First-principles data

Formula  Symmetry  System  expt.  Functional  Remark  Highest zone-center phonon [cm⁻¹]
Mg2SbN3  C2/c  -  -  DFT-PBEsol  without LO-TO splitting  711
trigonal SrHfN₂O₈  P3̄  -  -  MACE-MPA-0 (machine-learned potential)  without LO-TO splitting  966
monoclinic Cs₂UO₂Cl₄  C2/m  +1.5% biaxial strain in the (010) plane  unstrained Cs2UO2Cl4 (C2/m): highest zone-centre phonon = 922 cm⁻¹ (infrared spectroscopy)  DFT-PBEsol  without LO-TO splitting  883
rhombohedral barium aluminum titanium oxide BaAl₂TiO₆  R3̄  -  -  DFT-PBEsol  without LO-TO splitting  655
orthorhombic NbRu₄Al₃ intermetallic  Cmmm  -  -  PET-MAD-S 1.6 (machine-learned potential)  without LO-TO splitting  367
trigonal magnesium hafnium fluoride MgHfF₆  P3̄1c  -  -  SevenNet-0 (machine-learned potential)  without LO-TO splitting  624
LiAg3HfTe4  P-43m  -  -  DFT-PBEsol  without LO-TO splitting  254
AgZn5  Cmmm  -  -  DFT-HSE06  without LO-TO splitting  171
L12 TiPd₃  Pm3̄m  -2.4% biaxial strain in the (111) plane  -  DFT (LDA)  without LO-TO splitting  266
monoclinic zirconium cobalt palladium silicide Zr₂CoPdSi₂  C2/m  -  -  DFT-PBEsol  without LO-TO splitting  405
TaNbRe4Mo2  P-4m2  -  -  PET-OMat-S (machine-learned potential)  without LO-TO splitting  229
monoclinic ordered Ga₀.₄Al₀.₆As  Cm  -  -  GFN1-xTB (tight binding)  without LO-TO splitting  343